At the DFT-r2SCAN level, CaZnO₂ (Cmmm, #65) shows a mean electron mass of 0.35 m_e.
According to GFN1-xTB (tight binding), Ge₃C₂ (R3m, #160) has a volume of 15.4 Å³/atom.
At the rSCAN level, rhombohedral perovskite potassium niobate shows a calculated smallest direct gap of 3.634 eV.
At the DFT-PBEsol level, FeSi-type RuSi (P213) (-1.5% biaxial strain in the (001) plane) shows a lowest optical phonon at the zone centre (negative if imaginary) of 164.2 cm⁻¹.
In the lab, LaKO2 (R-3m) at ambient pressure shows a volume of 18.49 Å³/atom (diffraction). At the DFT-r2SCAN level, LaKO₂ (P6₃/mmc, #194) (at 1.5 GPa) shows a volume of 21.7 Å³/atom.
According to MACE-MPA-0 (machine-learned potential), Sr₂Pd₂Mg (C2/c, #15) has a bulk modulus of 39 GPa.
Measurements on Mo0.25W0.75S2 (alloy, P63/mmc) find an optical gap of 1.9 eV (1 layer, reflectance contrast at room temperature). According to DFT (LDA), W3MoS8 (Imm2) (+1.5% biaxial strain in the (010) plane) has a calculated smallest direct gap of 1.490 eV.
At the PET-OMAD-S (machine-learned potential) level, W₂MoSi₆ (C222, #21) (remark: without LO-TO splitting) shows a top optical phonon of 411 cm-1.
According to DFT (LDA), HgZnS2 (P3m1) (-3.6% biaxial strain in the (0001) plane) (remark: without LO-TO splitting) has a top optical phonon of 360 cm-1.
According to DFT-PBEsol, Ga3AlO6 (Cm) has a volume of 10.4 Å³/atom.
At the RPBE level, a freestanding sheet of NdLaBr₄ shows a density of states within about 0.2 eV of the Fermi level of 0.361 states/eV per atom, a spin polarisation near the Fermi level of 67.71 % and a largest spin moment on one atom of 4.140 μB.
Experiment gives unstrained SiC (6H, P63mc) a hole mass of 1 m_e. According to PBE+D3(BJ), silicon carbide (SiC) (P3m1, #156) (-3% biaxial strain in the (10-10) plane) has a hole mass (harmonic mean over directions) of 0.574 m_e.
At the PBE+D3(BJ) level, a freestanding sheet of cadmium oxide (CdO) (remark: without LO-TO splitting) shows a top optical phonon of 364 cm-1.
According to r2SCAN+D3(BJ), MgZn₂Se₃ (P3m1, #156) has a hole mass (harmonic mean over directions) of 0.359 m_e.
At the GW (G0W0 from PBE) level, AsGa₃N₄ (P3m1, #156) (on the lattice of InGa3N4) shows a calculated smallest direct gap of 1.267 eV.
According to DFT-r2SCAN, Pb₂SbNbO₆ (Amm2, #38) has a mean electron mass of 0.82 m_e.
At the DFT-PBE level, Lu₂Ge₂O₅ (P-3m1, #164) (at 6 GPa) (remark: doubtful) shows a lattice constant c of 12.32 Å, a density of 7.921 g/cm³ and a change in volume of -11.97 %.
According to HSE06@PBE, K₃BrI₂ (P4/mmm, #123) has a calculated smallest direct gap of 4.519 eV.
According to LDA+U, H₂CoO₂ (P-3m1, #164) (-0.5% biaxial strain in the (0001) plane) (remark: doubtful: the average over energy may be far from the value at the Fermi level itself, and can even change the other way) has a density of states within about 0.2 eV of the Fermi level of 0.903 states/eV per atom.
According to DFT-HSE06, a freestanding sheet of TiHf₂S₄Se₂ has a calculated smallest direct gap of 1.178 eV.
At the DFT-PBEsol level, Co₃Pd (R-3m, #166) (-1% biaxial strain in the (0001) plane) shows a density of states within about 0.2 eV of the Fermi level of 1.102 states/eV per atom, a mean Fermi velocity of 3.051 10⁵ m/s, a spin polarisation near the Fermi level of -70.02 %, a largest spin moment on one atom of 1.726 μB, an energy relative to the unstrained cell of 3.570 meV/atom and a mean in-plane stress, positive in tension of -5.045 GPa.
According to rev-vdW-DF2, SnZnSSe (P-6m2, #187) has an energy of formation of -0.38 eV/atom.
According to DFT-PBE, Si₈GeCSn₆ (Cm, #8) (+2.4% uniaxial strain along [001]) has a longest distance from C to its first shell of neighbours of 2.352 Å and a mean transverse strain of -0.777 %.
According to DFT-PBEsol, Cd₂ZnO₃ (P-6m2, #187) has a density of states within about 0.4 eV of the Fermi level of 0.151 states/eV per atom.
Experimentally, unstrained SrTiO3 (Pm-3m) has a band gap of 3.2 eV (bulk). According to GW (G0W0 from PBE), cubic strontium titanate (-1.5% uniaxial strain along [001], other dimensions held) has a calculated band gap of 3.32 eV.
According to DFT (LDA), a sheet of InGaSTe2 (on the lattice of InSbSTe2) has a density of states within about 0.2 eV of the Fermi level of 0.452 states/eV per atom.
According to DFT-PBE, ordered Mg₀.₅Cd₀.₅S₀.₇₅Se₀.₂₅ (Cmmm, #65) (+1% biaxial strain in the (010) plane) has a longest distance from Cd to its first shell of neighbours of 2.749 Å and a strain normal to the (010) plane of -0.713 %.
According to DFT-PBE, Sn2GeSiO8 (Cmmm) has a mean electron mass of 0.21 m_e.
At the HSE06@PBE level, SnSi₂O₆ (C2, #5) (-0.75% biaxial strain in the (001) plane) shows a calculated band gap of 5.24 eV.
According to DFT-r2SCAN, Pb₂SnZrO₆ (Fm-3m, #225) has a volume of 13.9 Å³/atom.
In experiments on WC (P-6m2), the volume is 10.38 Å³/atom (300 K, diffraction). At the DFT (LDA) level, α-tungsten carbide shows a volume of 10.1 Å³/atom.
According to DFT-PBEsol, ordered Hg₀.₅Zn₀.₅Se₀.₅Te₀.₅ (P3m1, #156) has an energy of formation of -0.28 eV/atom.